{"formula": "monoclinic Cu₂₀Fe₂O₁₃", "sg": "C2", "xc": "HSE06", "calculated minimum direct band gap [eV]": 2.02, "density [g/cm³]": 5.57, "E_hull (compound itself excluded from the hull) [meV/atom]": 34}
{"formula": "monoclinic SbS₂", "sg": "C2/m", "xc": "HSE06", "calculated minimum direct band gap [eV]": 2.09}
{"formula": "pseudobrookite ferric titanate", "xc": "HSE06", "calculated minimum direct band gap [eV]": 3.53, "measured": "Fe2TiO5 (alloy, Cmcm): smallest direct gap = 2.16 eV (diffuse reflectance)"}
{"formula": "monoclinic Cr₂GeO₅", "sg": "P2₁/c", "xc": "r²SCAN+U", "calculated minimum direct band gap [eV]": 2.77}